First-principles data

hybrid DFT (HSE06) predicts that Hg substituting for Cd in cinnabar-type CdTe [P3121] (1 in 12) has a calculated widest gap near the Fermi level of 0.690 eV and a calculated gap between filled and empty levels of 0.690 eV. Measurements on undoped CdTe (phase not stated) find a band gap of 1.5 eV (bulk crystal).
PBEsol+DMFT gives In3Au12Cr [P4/mmm] a largest lasting moment of a d shell in the paramagnet of 4.504 μB and a largest instantaneous moment of a d shell of 4.562 μB.
SCAN+rVV10 predicts that mercury-site cadmium (site 2 of 2) in Zn3Hg2MgTe6 [P3m1] (1 in 8) (remark: doubtful: it includes the strain energy of another functional's geometry) has a substitution energy of -0.62 eV.
TM gives NbRuP [Pnma] a density of states within about 0.4 eV of the Fermi level of 0.417 states/eV per atom.
HSEsol predicts that a thin (010)-oriented layer of Al2Ga3NP4 (about 8 Å thick (on the ordered crystal's own axes), with As for the outermost P) has an electron affinity of 3.82 eV.
DFT (r2SCAN) predicts that FeSO4F [C2/c] (remark: not the ground state) has a largest spin moment on one atom of 4.140 μB. Measurements on it find an ordered moment of 4.32 μB (for Fe, 2 K, neutron powder diffraction).
DFT (r2SCAN) gives In4Ag [I4/m] a volume of 23.9 Å³ per atom.
DFT (PBEsol) gives the (100) surface of GaIn4NAs4 [I-4] (9.1 Å film) an electron affinity of 4.08 eV.
hybrid DFT (HSE06) gives RhIr2CoY2 [C2/m] a bulk modulus of 185 GPa.
DFT (r2SCAN) predicts that Pt6Ba2GeAs [R-3m] has a density of states within about 0.4 eV of the Fermi level of 0.367 states/eV per atom.
DFT (PBEsol) gives ZnMoZrHf [P4mm] an elastic Debye temperature of 271.2 K.
DFT (r2SCAN) gives iron-site nickel in FeScC2 [P4/nmm] (1 in 8) a density of states within about 0.4 eV of the Fermi level of 0.348 states/eV per atom, a spin polarisation near the Fermi level of -40.49 %, a net spin moment of the cell of 6.129 μB and a largest spin moment on one atom of 1.656 μB.
revTPSS gives CsCaHCl2 [P4/mmm] a volume of 27.8 Å³ per atom.
HSE12 predicts that the (110) surface of CuAgScY [F-43m] (7.2 Å film) has a density of states within about 0.2 eV of the Fermi level of 0.592 states/eV per atom.
TASK gives a neutral gold interstitial in AuFr4Cl3 [Cmmm] (32-atom cell) a calculated widest gap near the Fermi level of 1.687 eV and a calculated gap between filled and empty levels of 1.484 eV.
DFT (r2SCAN) predicts that mercury-site calcium in zinc-blende HgTe (1 in 16) has a lattice constant a of 6.608 Å, a mean distance from the doped site to its 4 nearest neighbours of 3.039 Å and a change in volume per atom of 1.528 %.
DFT (PBEsol) gives Ti substituting for Sn in Pd6SnTe2 [Cm] (1 in 4) a substitution energy of -0.56 eV.
r2SCAN-L predicts that Re substituting for Ta in A15 Ta3Au [Pm-3n] (1 in 24) has a density of states within about 0.4 eV of the Fermi level of 1.058 states/eV per atom.
HISS+SOC gives the (100) surface of AgF2 [I4/mcm] (8.3 Å film) an ionization potential of 8.57 eV.
hybrid DFT (HSE06) gives Ga substituting for Mo in beta-MoB2 [R-3m] (1 in 8) a density of states within about 0.4 eV of the Fermi level of 0.173 states/eV per atom.
r2SCAN+SOC predicts that the (010) surface of Mo3Ta5 [C2/m] (8.0 Å film) has a work function of 3.83 eV.
optB88-vdW gives a thin (001)-oriented layer of Zn3Y (about 10 Å thick, with Li for the outermost Zn) a work function of 2.78 eV.
hybrid DFT (HSE06) gives a (110) film of Ir4Co5 (about 11 Å thick ({100} on the underlying cubic axes), with Ru for the outermost Co) a density of states within about 0.2 eV of the Fermi level of 0.600 states/eV per atom, a spin polarisation near the Fermi level of 14.80 % and a largest spin moment on one atom of 2.128 μB.
DFT (r2SCAN) gives nickel-site cobalt in BiNiTe [Pmn21] (1 in 8) a lattice constant a of 3.994 Å, a lattice constant b of 5.419 Å, a lattice constant c of 6.437 Å, a mean distance from the doped site to its 6 nearest neighbours of 2.610 Å and a change in volume per atom of -0.565 %.
r2SCAN+SOC predicts that the (010) surface of MoNbTaP3 [Amm2] (4.9 Å film) (remark: doubtful: the cells may differ in a second way, such as a distortion that only some of them made, so their differences needn't come from the stated change) has a density of states within about 0.2 eV of the Fermi level of 0.663 states/eV per atom.
MACE-MPA-0 (machine-learned potential) predicts that the neutral oxygen interstitial in Zn7CdS7Se [P3m1] (48-atom cell, from the pure elements) has a defect formation energy of -0.30 eV.
MACE-MPA-0 (machine-learned potential) gives a neutral titanium vacancy defect (site 2 of 2) in Ti4Ba3O9 [R-3m] (32-atom cell, from the pure elements) a defect formation energy of 1.60 eV.
r2SCAN+D3(BJ) gives neutral bismuth on the antimony site (site 2 of 2) in Bi4Sb2SeTe8 [P3m1] (45-atom cell) a mean outward shift of the defect site's first shell of neighbours of 0.054 Å and a largest shift of a host atom of 0.080 Å.
DFT (PBEsol) predicts that the (11-20) surface of Ga5PAs3Sb [R3m] (8.1 Å film) has an electron affinity of 4.07 eV.
r2SCAN+rVV10 gives the (10-11) surface of Ni9W4 [R-3m] (7.9 Å film) a density of states within about 0.2 eV of the Fermi level of 1.132 states/eV per atom.
r2SCAN+D3(BJ)-ATM predicts that the (100) surface of TaSnO3 [C2] (7.7 Å film) has an electron affinity of 5.10 eV.
hybrid DFT (HSE06) predicts that the (101) surface of CoCeGeH [P4/nmm] (10.4 Å film) (remark: doubtful: it includes the strain energy of another functional's geometry) has a surface energy of 1.48 J/m².